Calculated properties

CaCr2As2O10 [Fddd] by PBE+U -> maximum atom-resolved spin moment 2.550 μ_B
MgCuO2 [R-3m] by DFT (PBE) (remark: doubtful: it includes the strain energy of another functional's geometry) -> E_f -1.52 eV atom⁻¹
ordered In0.5Al1.5O3 [R-3] by DFT (PBEsol) -> elastic stiffness coefficient c13 72.66 GPa, elastic stiffness coefficient c33 302.6 GPa, elastic stiffness coefficient c44 74.28 GPa, polycrystalline Poisson's ratio ν (Hill average) 0.255, aggregate compressional wave velocity VP 8.228 km s⁻¹, transverse elastic wave velocity in the polycrystal 4.719 km s⁻¹
γ-P3N5 [Imm2], -2.4% biaxial strain in the (001) plane by rSCAN -> reciprocal of the direction-averaged inverse hole effective mass 0.998 m₀, ΔE vs. the undeformed cell 21.94 meV atom⁻¹, mean in-plane stress (negative in compression) -15.93 GPa
TaPtGe [P4/nmm], under 2 GPa pressure by DFT (PBE) -> volume 17.1 Å^3/atom
NaV2O5 [Pmmn] by hybrid DFT (HSE06) -> magnetic moment per atom 0.12 μB/atom
Cu2MnSn [Ama2], +1.5% uniaxial strain along [100] by DFT (PBEsol) (remark: not the ground state) -> distance from copper to the furthest atom in its first coordination sphere 2.914 Å, mean transverse normal strain -0.351 %
BiNbBr8 [C2/m], -0.75% biaxial strain in the (001) plane by DFT-LDA -> volume 27.8 Å^3/atom
InCuNiSn [F-43m] by PET-OMat-S (machine-learned potential) -> volume 17.9 Å^3/atom
CdMnO2 [R-3m], +2.4% (0001) biaxial strain by AM05 -> magnetic moment per atom 1.24 μB/atom
Si6Ge5Sn [Cm] by PET-OMAD-S (machine-learned potential) (remark: without LO-TO splitting) -> highest-frequency Γ mode without LO–TO splitting 481 1/cm
Ga3N2Sb [P3m1], +0.75% (0001) biaxial strain by r²SCAN+rVV10 -> lattice parameter a 3.182 Å, lattice parameter c 11.39 Å, crystallographic density Dx 5.967 g/cm³, mean nearest-neighbour distance 2.080 Å, minimum first-shell distance around N 1.945 Å, distance from nitrogen to the furthest atom in its first coordination sphere 1.988 Å
HfGeSi2O8 [Imm2], at 10 GPa by HSE06@PBE -> computed smallest direct gap 4.935 eV
Nb2CN [P4/mmm], +0.5% (001) biaxial strain by PET-OMAD-S (machine-learned potential) -> volume 10.8 Å^3/atom
CaZnO2 [P-6m2] by DFT (PBE) -> volume 14.3 Å^3/atom
Ta2Nb5VN8 [P3m1], under 12 GPa pressure by DFT (r2SCAN) -> density of electronic states g(E) within roughly 0.4 eV on either side of the Fermi level 0.319 states/eV per atom
Ti2HfCN2 [Immm], at 4 GPa by PET-OMAD-S (machine-learned potential) -> volume 10.1 Å^3/atom
LiLaGeP2 [Pmmm], lattice parameters set to LiLaSnP2 values by DFT (PBEsol) -> mean nearest-neighbour distance 2.684 Å, average of the 8 shortest interatomic distances from the Ge site 2.836 Å
Be2Ta [Fd-3m] by DFT (PBE) -> density of electronic states g(E) within roughly 0.2 eV on either side of the Fermi level 0.617 states/eV per atom
CuPt-ordered In0.5Ga0.5Sb by DFT (PBEsol) (remark: doubtful: the k-mesh, or the interpolation on it, may be too coarse) -> Voigt–Reuss–Hill shear modulus 23.00 GPa, Young's modulus (Voigt–Reuss–Hill average) 59.17 GPa, polycrystalline Poisson's ratio ν (Hill average) 0.286, Vickers hardness (empirical model) 3.473 GPa, aggregate compressional wave velocity VP 3.696 km s⁻¹, transverse elastic wave velocity in the polycrystal 2.022 km s⁻¹
ordered ZnS0.5Se0.5 [P3m1], -1.5% (0001) biaxial strain by Stillinger-Weber (force field) -> ΔE vs. the undeformed cell 4.243 meV atom⁻¹, mean in-plane stress (negative in compression) -2.198 GPa
bismuth ferrite [P4mm] by AM05 -> maximum atom-resolved spin moment 3.384 μ_B; vs measured: BiFeO3 (rhombohedrally distorted perovskite, R3c): ordered moment = 4.11 μB (single crystal, for Fe)
La3C2I [P-3m1] by DFT (PBE) -> E_f -0.53 eV atom⁻¹
ordered Mg0.5Cd0.5 [Fd-3m], lattice parameters set to LiCd values by DFT (PBEsol) -> lowest optical-branch frequency at the BZ center (negative for an imaginary mode) 128.6 1/cm